First-principles data

Fe<sub>3</sub>CoNi<sub>3</sub> [Imm2, orthorhombic]
functional: PET-OMat-S (machine-learned potential)
formation energy: -0.01 eV/atom

Cs<sub>2</sub>PtH<sub>3</sub>F<sub>3</sub> [Fmm2, orthorhombic]
functional: r²SCAN
density: 4.942 g/cm³
mean distance to the nearest neighbour: 2.070 Å
lattice constant a: 8.463 Å
lattice constant b: 9.287 Å
lattice constant c: 8.907 Å
mean distance from the H site to its first shell of neighbours: 1.615 Å

Zr2Al [I4/mcm], +1.6% biaxial strain in the (001) plane
functional: LDA
density of states within about 0.2 eV of the Fermi level: 1.061 states/eV per atom

HfNbC<sub>2</sub> [R-3m, rhombohedral]
functional: LDA
density of states within about 0.2 eV of the Fermi level: 0.322 states/eV per atom
mean Fermi velocity: 6.254 10⁵ m/s

La<sub>3</sub>Ti<sub>2</sub>N<sub>3</sub>O<sub>4</sub> [I-4m2, tetragonal], (001) in-plane biaxial strain of -1.5%
functional: CHGNet 0.3.0 (machine-learned potential)
energy relative to the unstrained cell: 4.180 meV/atom
mean in-plane stress, positive in tension: -3.591 GPa

GaP
functional: GGA-PBE
lattice constant a: 5.506 Å
density: 4.007 g/cm³
mean distance to the nearest neighbour: 2.384 Å
experiment: a = 5.45 Å (300 K), density 4.13 g/cm³ (theoretical density)

Mn2SeTe [R3m]
functional: GGA-PBEsol
remark: not the ground state
mean Fermi velocity: 1.725 10⁵ m/s
largest spin moment on one atom: 4.367 μB

ordered W<sub>0.5</sub>Mo<sub>0.5</sub>S<sub>2</sub> [P-3m1, trigonal]
functional: PET-OMAD-S (machine-learned potential)
remark: doubtful: it includes the strain energy of another functional's geometry
formation energy: -0.94 eV/atom

AgO4I [I-42m], +1% biaxial strain in the (001) plane, other dimensions held
functional: LDA
calculated smallest direct gap: 0.775 eV

purple gold (AuAl<sub>2</sub>), uniaxial strain ε = +1.6% along [001]
functional: GGA-PBEsol
lowest optical phonon at the zone centre (negative if imaginary): 226.9 cm⁻¹

WMoSe4 [Cc]
functional: GW (G₀W₀@PBE)
calculated band gap: 1.28 eV
experiment: Mo0.5W0.5Se2 (monolayer, P63/mmc): optical gap 1.65 eV (monolayer, 12 K, photoluminescence)

Lu<sub>2</sub>GaAlS<sub>5</sub>O [Cm, monoclinic]
functional: GGA-PBEsol
formation energy: -1.58 eV/atom